First-principles data

Q: What does MACE-MPA-0 (machine-learned potential) give for orthorhombic Ta2Nb3Pt (Cmmm)?
A: The formation energy is -0.23 eV/atom.

Q: What does DFT-PBEsol give for rhombohedral Mg2Zn5Se2Te5 (R3m)?
A: The harmonic average of the effective mass of holes over crystal directions is 0.254 m₀.

Task: estimate the PET-OMat-S (machine-learned potential) result for monoclinic Na2ScSbS4 (P2/m).
Answer: volume 21.9 Å³/atom

Experimentally, TeO2 (P41212) has a volume of 14.70 Å³/atom (diffraction).
Q: What does SG4 give for orthorhombic TeO2 (Ima2)?
A: The volume is 16.4 Å³/atom.

Q: What does MACE-MPA-0 (machine-learned potential) give for orthorhombic Li2SnO3 (Cmc21)?
A: The bulk elastic modulus is 54 GPa.

In the lab, unstrained AgGaS2 (chalcopyrite, I-42d) shows a band gap of 2.73 eV (300 K).
Task: estimate the r2SCAN0 result for tetragonal AgGaS2 (+2.4% biaxial strain in the (100) plane).
Answer: calculated VBM–CBM gap 3.13 eV

Q: What does DFT-PBEsol give for orthorhombic CsPbBr3 (-0.5% biaxial strain in the (010) plane)?
A: The electron effective mass m* is 0.65 m₀.

Task: estimate the rSCAN result for tetragonal Pb4HgS3Se2 (I4/mmm).
Answer: volume 26.9 Å³/atom

Q: What does DFT-PBEsol give for cubic CaInCl6 (Fm-3m) (remark: without LO-TO splitting)?
A: The highest Γ-point phonon frequency is 307 cm-1.

Task: estimate the PET-OMat-S (machine-learned potential) result for ZnTiO3 (Pnma).
Answer: volume 10.3 Å³/atom

Q: What does WC give for LaPdMnGe2 (I-4m2) (spins up-up-down)?
A: The N(E) within ~0.4 eV of E_F is 0.553 states/eV per atom, the spin polarization near E_F is -0.99 % and the maximum local spin moment is 3.199 μB.

Q: What does DFT-r2SCAN give for K2Ca2SbBi (P4mm)?
A: The bulk elastic modulus is 19 GPa.

Q: What does DFT-PBEsol give for tetragonal HgAt2 (I-42d)?
A: The Debye temperature from elastic wave velocities is 77.28 K.

Task: estimate the DFT-HSE06 result for monoclinic Ba2SrIn2As4 (C2/m) (+0.8% biaxial strain in the (001) plane).
Answer: calculated direct band gap 0.795 eV, elastic strain energy 0.941 meV/atom and average of the two in-plane principal stresses (tension taken as positive) 0.664 GPa

Q: What does DFT-r2SCAN give for tetragonal Zr2PtNi3In2 (P-4m2)?
A: The ρ is 10.07 g/cc, the average nearest-neighbor distance ⟨d_NN⟩ is 2.738 angstrom, the unit cell dimension a is 4.484 angstrom, the unit cell dimension c is 6.426 angstrom and the mean bond length between the Pt site and its 8 nearest neighbours is 2.791 angstrom.

Task: estimate the PET-OMAD-S (machine-learned potential) result for cubic Ta15Ru (Pm-3m) (at 2.5 GPa).
Answer: volume 17.1 Å³/atom

Task: estimate the DFT-HSE06 result for monoclinic K3ScH2F4 (C2/m).
Answer: volume 18.1 Å³/atom

Task: estimate the DFT-PBEsol result for K3AsS4 (I-43m).
Answer: electron effective mass m* 0.72 m₀

Task: estimate the revTPSS result for cubic V4RhPt (F-43m).
Answer: N(E) within ~0.2 eV of E_F 0.896 states/eV per atom

Q: What does DFT-r2SCAN give for hexagonal BaFe4O7 (P63/m) (remark: not the ground state)?
A: The net magnetic moment μ is 1.67 Bohr magnetons per atom.

In the lab, unstrained TeSeO4 (P1) shows a volume of 15.14 Å³/atom (diffraction).
Q: What does PET-OMAD-S (machine-learned potential) give for orthorhombic TeSeO4 (Ima2) (-1.5% biaxial strain in the (100) plane)?
A: The volume is 15.1 Å³/atom.

Task: estimate the DFT-PBEsol result for tetragonal Mn3Si4 (I4/mmm) (spins alternating (110) planes) (remark: doubtful).
Answer: maximum local spin moment 0.000 μB

Task: estimate the DFT-PBEsol result for CsKBi3 (Fmmm).
Answer: calculated VBM–CBM gap 0.00 eV

Q: What does DFT-r2SCAN give for hexagonal Zr6PdSe2 (P-62m)?
A: The unit cell dimension a is 7.524 angstrom, the unit cell dimension c is 3.695 angstrom, the ρ is 7.439 g/cc and the average nearest-neighbor distance ⟨d_NN⟩ is 2.791 angstrom.